Calculated properties

| Compound | Symmetry | System | Theory | Result | experimental value |
|---|---|---|---|---|---|
| ScAlN2 | P3m1 | +3.6% uniaxial strain along [11-20], other dimensions held | GGA-PBE | mean distance to the nearest neighbour 1.966 Å; shortest distance from Sc to its first shell of neighbours 2.053 Å; longest distance from Sc to its first shell of neighbours 2.188 Å | - |
| Fe2CoGa | P4/mmm | - | GGA-PBE | volume 12.0 Å³ per atom | Fe2CoGa (Fm-3m): volume = 11.99 Å³/atom (diffraction) |